{"compound": "PdSb2", "space_group": "Pnnm", "system": "under uniaxial strain of -1.2% in the [010] direction", "experiment": "unstrained PdSb2 (Pa-3): volume = 22.45 Å³/atom (diffraction)", "method": "optB86b-vdW", "volume [Å³ per atom]": 23.9}
{"compound": "CuAu2", "space_group": "C2/m", "system": "cell parameters taken from PdAu2", "method": "DFT-PBEsol", "remark": "without LO-TO splitting", "top optical phonon [cm⁻¹]": 152}
{"compound": "Nb3ZrS5Te3", "space_group": "P3m1", "method": "MACE-MPA-0 (machine-learned potential)", "remark": "doubtful: it includes the strain energy of another functional's geometry", "energy of formation [eV per atom]": -0.86}
{"compound": "ordered Ge1.5Si1.5C", "space_group": "Pmm2", "method": "r2SCAN+SOC", "volume [Å³ per atom]": 15.8}
{"compound": "Sc3Pd2Mg3Si", "space_group": "P-62m", "method": "DFT-HSE06", "bulk modulus [GPa]": 82}
{"compound": "AgAuZnCl4", "space_group": "I-4", "method": "r2SCAN+D4", "hole mass (harmonic mean over directions) [m_e]": 3.298, "highest zone-centre vibration of the computed cell [cm⁻¹]": 284.1}
{"compound": "HfTaNbRu3", "space_group": "P4mm", "method": "DFT-PBEsol", "remark": "without LO-TO splitting", "top optical phonon [cm⁻¹]": 213}
{"compound": "Mg2Lu2Zr", "space_group": "I4/mmm", "method": "DFT-PBEsol", "elastic constant C33 [GPa]": 74.00, "elastic constant C44 [GPa]": 53.19, "Poisson's ratio (Hill average)": 0.232, "longitudinal speed of sound in a polycrystal [km/s]": 3.807, "transverse speed of sound in a polycrystal [km/s]": 2.249, "elastic Debye temperature [K]": 255.7}